Calculated properties

In experiments on TmAu3 (Pmmn), the volume is 18.83 Å³/atom (diffraction). At the revPBE level, TmAu3 [Pmmn] shows a volume of 20.1 Å³/atom.
According to LDA, B2 BrCs has a volume of 35.5 Å³/atom.